Within GGA-PBEsol, cadmium germanium nitride [P3m1, no. 156] (+3% biaxial strain in the (10-10) plane, other dimensions held) is found to have a calculated band-gap energy of 0.00 eV. Within PBE+D3(BJ), copper(I) gallium oxide [P3m1, no. 156] (+1% biaxial strain in the (0001) plane) is found to have a magnetization M of 0.02 Bohr magnetons per atom. CuGdMg₄ [Cmmm, no. 65] was studied in PBE+U, where its V/N equals 22.6 Å3/atom. Within MACE-MPA-0 (machine-learned potential), HfO₆Pb₂Sn [P4/mmm, no. 123] is found to have a lowest optical-branch frequency at the BZ center (negative for an imaginary mode) of -110.9 cm^-1. Within DFT-LDA, CoFe₇ [Im3̄m, no. 229] is found to have a near-Fermi-level density of states (DOS, window half-width ≈ 0.2 eV) of 0.993 states/eV per atom, a spin polarization P close to the Fermi level of 23.21 % and a max. atomic spin moment ms of 2.150 Bohr magnetons. B₂LiNaO₄ [I4̄, no. 82] (I-4 order with 33% unlike pairs) was studied in GGA-PBE, where its ΔE relative to the I4̄ ordered structure (100% unlike pairs) equals -4.411 meV/atom. GeHfSiTi [Pmmm, no. 47] was studied in rev-vdW-DF2 (remark: doubtful: it includes the strain energy of another functional's geometry), where its heat of formation equals -0.47 eV per atom. Within EAM (force field), Ag₂Co₉Cu [Pm, no. 6] is found to have a bulk elastic modulus of 153 GPa. Within GGA-PBEsol, Br₃Cs₂Ge₂I₃ [Cm, no. 8] (-3.6% biaxial strain in the (001) plane) (remark: doubtful) is found to have a shortest I–neighbor distance in the first coordination shell of 2.773 Å. O₄Pb₃Sn [I4mm, no. 107] (-1.2% biaxial strain in the (001) plane) was studied in rev-vdW-DF2, where its effective mass of electrons equals 0.33 m_e. Within GGA-PBEsol, CaFe₄O₈ [R3̄m, no. 166] is found to have a near-Fermi-level density of states (DOS, window half-width ≈ 0.4 eV) of 0.624 states/eV per atom, a spin polarization P close to the Fermi level of -99.00 % and a max. atomic spin moment ms of 1.318 Bohr magnetons. BaCaNb₂O₆ [Amm2, no. 38] was studied in SevenNet-0 (machine-learned potential), where its lowest optical-branch frequency at the BZ center (negative for an imaginary mode) equals 39.13 cm^-1. ScInGaN3 [Imm2] (-1.2% biaxial strain in the (001) plane) was studied in optB88-vdW, where its V/N equals 14.1 Å3/atom. Within GGA-PBE, Ag₂Cu₃NiSn₂ [Pm, no. 6] is found to have a heat of formation of 0.06 eV per atom. Within GGA-PBE, NbO₃Sr [Pnma, no. 62] is found to have a near-Fermi-level density of states (DOS, window half-width ≈ 0.4 eV) of 0.272 states/eV per atom. Br₂ClCsPb [P4/mmm, no. 123] (-2% biaxial strain in the (110) plane) was studied in GW (G0W0 from PBE), where its calculated lowest direct band-gap energy E_dir equals 2.034 eV. In experiments on unstrained Br2ClCsPb (alloy, Pnma), the band gap is 2.59 eV.